As measured, unstrained AlN (2H, P63mc) has a thermal conductivity of 285 W/(m K). As measured, unstrained AlN (P63mc) has an electronic permittivity of 4.6 and a refractive index of 2.15 (at 413.3 nm).
Task: estimate the DFT-PBEsol result for AlN (aluminum nitride) in Fm$\bar{3}$m (-3% isotropic strain within the (110) plane).
Answer: min. optical phonon freq. at Γ (imag. as negative) 493.4 cm-1, average electronic part of the relative permittivity 5.011, directionally averaged lattice thermal conductivity κ$_L$ at 300 K 122.0 W/m-K, average κ$_L$ at 300 K (isotopically pure) 122.2 W/m-K and directionally averaged long-wavelength refractive index 2.239

Task: estimate the DFT-r2SCAN result for BaGeTeO$_6$ in P$\bar{6}$c2.
Answer: calculated minimum direct band gap 4.147 eV

As measured, unstrained Lu4Ba3O9 (R3) has a band gap of 5.64 eV (powder, diffuse reflectance).
Task: estimate the DFT-PBEsol result for Lu$_4$Ba$_3$O$_9$ in R32 (biaxially strained by +2% in the (0001) plane, cell otherwise fixed).
Answer: calculated bandgap energy 3.05 eV

Task: estimate the MACE-MPA-0 (machine-learned potential) result for TiCu$_2$Na$_2$Te$_4$ in C2/m.
Answer: heat of formation -0.59 eV per atom

In experiments on Al2O3 (θ, C2/m) at ambient pressure, the band gap is 7.4 eV.
Q: What does HLE16 give for theta-alumina in C2/m (pressurized to 4.5 GPa)?
A: The calculated bandgap energy is 6.03 eV.

Q: What does r2SCANh give for BeNaP in P4/nmm?
A: The calculated bandgap energy is 2.45 eV.

Task: estimate the DFT-PBEsol result for CoPt$_3$Fe$_2$ in C2/m.
Answer: density of states within about 0.2 eV of the Fermi energy 0.823 states/eV per atom, spin polarization around the Fermi energy -51.06 %, isotropic shear modulus μ (Hill approximation) 111.8 GPa, VRH-averaged elastic modulus E 289.4 GPa, largest atomic spin magnetic moment 2.987 μB and ν (Hill average) 0.294

Q: What does DFT (LDA) give for AlNi$_2$Sr in R$\bar{3}$m?
A: The density of states within about 0.2 eV of the Fermi energy is 0.551 states/eV per atom and the mean Fermi speed is 4.341 10⁵ m/s.

Q: What does DFT-PBEsol give for Hf2MoSiC4 in P3m1 (+2.25% uniaxial strain along [1-100], other dimensions held)?
A: The density of states within about 0.2 eV of the Fermi energy is 0.300 states/eV per atom, the E$_{strained}$ − E$_{unstrained}$ is 5.715 meV atom⁻¹ and the uniaxial stress σ (positive in tension) is 5.862 GPa.

Q: What does DFT-r2SCAN give for ZnCoP2O7 in P1?
A: The calculated bandgap energy is 1.74 eV.

Q: What does DD-PBE0 give for ordered Hf$_{0.5}$Ti$_{0.5}$SiO$_4$ in C222 (-2.25% [010] uniaxial strain)?
A: The calculated minimum direct band gap is 4.778 eV.

Q: What does DFT-PBEsol give for Ga$_2$SrGe$_2$ in P$\bar{3}$m1 (remark: without LO-TO splitting)?
A: The ω$_{max}$(Γ) is 223 cm-1.

Q: What does PET-OMAD-S (machine-learned potential) give for ordered Cd$_{0.5}$Zn$_{0.5}$PbAs$_2$ in I$\bar{4}$?
A: The C$_{44}$ is 27.01 GPa, the ν (Hill average) is 0.313, the polycrystalline longitudinal elastic wave velocity v$_l$ is 3.363 km/s, the polycrystalline shear wave velocity is 1.754 km/s and the Debye temperature Θ$_D$ from the average sound velocity is 192.8 K.

Task: estimate the SG4 result for RhMnCaAsP in Imm2.
Answer: density of states within about 0.4 eV of the Fermi energy 0.562 states/eV per atom and mixing enthalpy with respect to I$\bar{4}$m2 CaMnRhP$_2$ and I$\bar{4}$m2 CaMnRhAs$_2$ -1.710 meV atom⁻¹

Task: estimate the DFT-HSE06 result for AlBN$_2$ in Pm (pressurized to 10 GPa).
Answer: calculated bandgap energy 4.44 eV

Task: estimate the DFT-r2SCAN result for WNbCN in Pmn2$_1$.
Answer: unit cell dimension a 2.927 Å, b-axis lattice constant 5.720 Å, c-axis lattice parameter 5.098 Å, crystallographic density D$_x$ 11.78 g/cm³ and mean nearest-neighbour (NN) spacing 2.189 Å